DFT results

At the r2SCAN+rVV10 shifted to the HSE06 gap level, Br8PaZn2 (C2/m, no. 12) shows a static index of refraction (electronic only) of 1.74, an optical dielectric constant of 3.03, a refractive index n (λ = 589 nm) of 1.77, a long-wavelength birefringence of 0.070, a birefringence (λ = 589 nm) of 0.076 and an Abbe coefficient of 37.
According to r2SCAN+rVV10, CsSe2SiTeTl (C2/m, no. 12) has a NN Si–Se separation of 2.23 angstrom, a NN Si–Te separation of 2.57 angstrom, a NN Tl–Se separation of 3.02 angstrom and a NN Cs–Se separation of 3.55 angstrom.
According to DFT-r2SCAN, BaNi2Ga2 (Fddd) has a ⟨q_Bader⟩(Ba) of 1.27 e, a ⟨q_Bader⟩(Ni) of -0.51 e and a ⟨q_Bader⟩(Ga) of -0.12 e.
In experiments on NH4(HF)7F (P21/c), the volume is 9.36 Å³/atom (diffraction). At the r2SCAN+rVV10 level, NH4(HF)7F (P21/c) shows a cell volume per atom of 8.4 Å³/atom.